DFT results

| Crystal | Symmetry | Case | Theory | Remark | Top optical phonon [cm⁻¹] | measured |
|---|---|---|---|---|---|---|
| LiI | P-3m1 | [1-100] axis strained uniaxially by +1% | rev-vdW-DF2 | without LO-TO splitting | 294 | LiI (Fm-3m): highest zone-centre phonon 144 cm⁻¹ (film, far-infrared transmission) |
| Ta2VCo2Cu | C2/m | - | HSEsol | without LO-TO splitting | 364 | - |
| Sc2SbAsO6 | R3m | ε_biax = +1.6% in the (10-10) plane, all other strains zero | DFT-r2SCAN | without LO-TO splitting | 741 | - |
| NbO | Pm-3m | +1% (110) biaxial strain | DFT-PBEsol | without LO-TO splitting | 500 | - |
| Ge3PbC4 | Pm | - | DFT-HSE06 | without LO-TO splitting | 1061 | - |
| CuAu-type In0.5Ga0.5As | - | [001] axis strained uniaxially by +3% | DFT-r2SCAN | doubtful: the differences between the cells may be largely numerical noise or rounding; without LO-TO splitting | 238 | - |
| Sc3Ru2Al | P4/mmm | - | DFT-PBEsol | without LO-TO splitting | 327 | - |
| NaCuC2 | P4/mmm | - | DFT-r2SCAN | without LO-TO splitting | 2001 | - |
| ordered Hg0.75Zn0.25Te | Pm | -3.6% uniaxial deformation along [100], cell otherwise fixed | DFT-PBEsol | without LO-TO splitting | 186 | - |
| Cd3BeS3Te | P3m1 | - | PET-OMAD-S (machine-learned potential) | without LO-TO splitting | 587 | - |
| SrSc2HfO6 | R-3 | - | DFT-PBEsol | without LO-TO splitting | 625 | - |
| Ca4AuCu | I422 | - | DFT-HSE06 | without LO-TO splitting | 190 | - |
| TiPdIn | Cmcm | - | MACE-MPA-0 (machine-learned potential) | without LO-TO splitting | 176 | - |
| PbBiF5 | C2/c | - | DFT-PBEsol | without LO-TO splitting | 478 | - |
| MoSi2-type Au2Al | - | -1% (001) biaxial strain | DFT-PBEsol | without LO-TO splitting | 210 | - |
| YTa3Al8 | R3m | - | DFT-PBEsol | without LO-TO splitting | 527 | - |
| Zn2C | P-3m1 | - | DFT-PBEsol | without LO-TO splitting | 444 | - |
| MgNbNi2 | P4/mmm | - | DFT (LDA) | without LO-TO splitting | 304 | - |
| ordered AlSeBr0.25Cl0.25I0.5 | P1 | fixed Al4Te4BrClI2 cell | rVV10 | without LO-TO splitting | 503 | - |
| SnGe3Si6 | Imm2 | - | PET-OMAD-S (machine-learned potential) | without LO-TO splitting | 475 | - |
| NaLaRuH6 | F-43m | +4.5% [001]/[110] shear strain | DFT-PBEsol | without LO-TO splitting | 1802 | - |
| Heusler NbCo2Al | Fm-3m | +4.5% [001]/[110] shear strain | DFT-r2SCAN | without LO-TO splitting | 346 | - |
| Ni2Si3 | P63/mmc | - | DFT-PBEsol | without LO-TO splitting | 380 | - |
| ordered Ga0.5Al0.5As0.75Sb0.25 | C2 | ε_biax = -3% in the (001) plane, all other strains zero | DFT-r2SCAN | without LO-TO splitting | 385 | - |